Calculated properties

EAM (force field) run on Ta-Ni compound Ta5Ni in P2/m finished: volume = 16.9 Å^3/atom
HSE06 run on Ba-Cu-Ni compound BaCu2Ni in R3m finished: volume = 21.1 Å^3/atom
PBEsol run on Au2CdGeSe2Te2 in C2 finished: volume = 27.1 Å^3/atom
r2SCAN run on In5P3AsSb in R3m finished: volume = 28.1 Å^3/atom
SOGGA run on PbSe2 (lead diselenide) in I4/mcm, under an applied pressure of 1 GPa finished: volume = 25.3 Å^3/atom
WC run on Mg-Nb-Ti compound Mg2Nb2Ti in I4/mmm finished: volume = 18.6 Å^3/atom
HSE12s+SOC run on strontium gold gallium silicide (Sr4Au6GaSi) in Fmm2 finished: volume = 25.1 Å^3/atom
r2SCAN run on K4SSe in R-3m finished: volume = 35.8 Å^3/atom
PET-OMat-S (machine-learned potential) run on Cs4TlI4Cl in I4 finished: volume = 55.2 Å^3/atom
r2SCAN run on gallium aluminum phosphide (GaAl2P3) in P3m1, under an applied pressure of 4 GPa finished: volume = 19.6 Å^3/atom
HSE06 run on Rh2As in Fm-3m finished: volume = 15.1 Å^3/atom
r2SCAN+rVV10 run on MoPt3 in Pmmm finished: volume = 15.0 Å^3/atom
r2SCAN run on Mg5Se2Te3 in R3m finished: volume = 30.7 Å^3/atom
LDA run on Au-In compound AuIn2 in Fm-3m, biaxial ε_∥ = -0.5%, (110) plane finished: volume = 22.8 Å^3/atom [lab value: unstrained AuIn2 (Fm-3m): volume = 22.91 Å³/atom (diffraction)]
r2SCAN run on barium titanium tin sulfide (Ba2TiSnS6) in Fm-3m finished: volume = 23.9 Å^3/atom
r2SCAN+rVV10 run on Ge6SiC in R3m, -0.5% strain applied along the [0001] axis finished: volume = 19.5 Å^3/atom
r2SCAN run on V-Nb compound V2Nb5 in R-3m finished: volume = 16.7 Å^3/atom
optPBE-vdW run on RuGe2 in Pnnm finished: volume = 17.5 Å^3/atom
SevenNet-l3i5 (machine-learned potential) run on GaPbIO6 in P312 finished: volume = 14.4 Å^3/atom
LDA run on indium gallium sulfide (InGaS2) in C2 finished: volume = 23.7 Å^3/atom
PET-OMat-S (machine-learned potential) run on NaIn2I2Cl in C2/c finished: volume = 35.7 Å^3/atom
r2SCAN run on ScO2 (scandium dioxide) in P-1 finished: volume = 10.9 Å^3/atom
r2SCAN run on Zr2CoSi2 in C2/m, -2% uniaxial strain along [100] finished: volume = 15.8 Å^3/atom
PET-OMat-S (machine-learned potential) run on BeHg2Se2Te in Imm2 finished: volume = 27.5 Å^3/atom
PET-OMAD-S (machine-learned potential) run on Mg-Ti-Cu compound MgTiCu4 in Cmmm finished: volume = 13.1 Å^3/atom
PBEsol+D3(BJ) run on NaYOsH6 in F-43m finished: volume = 9.1 Å^3/atom
LAK run on gallium aluminum nitride (Ga2Al3N5) in I4/mmm, under an applied pressure of 2 GPa finished: volume = 8.7 Å^3/atom
PET-OMat-S (machine-learned potential) run on barium copper hafnium sulfide (BaCu2HfS4) in I222, +2.4% strain applied along the [100] axis finished: volume = 24.7 Å^3/atom
r2SCAN run on tantalum niobium cobalt germanide (Ta3NbCo4Ge4) in P-43m, +1% strain applied along the [110] axis finished: volume = 15.2 Å^3/atom
r2SCAN run on lead tin selenide (Pb3SnSe4) in Cmmm finished: volume = 29.0 Å^3/atom
SevenNet-0 (machine-learned potential) run on Cu2InGaSe2S2 in Fmm2, -1.5% strain applied along the [010] axis finished: volume = 21.9 Å^3/atom
HSE03+SOC run on Zr-Rh-Cu compound Zr4RhCu in Cmmm finished: volume = 19.3 Å^3/atom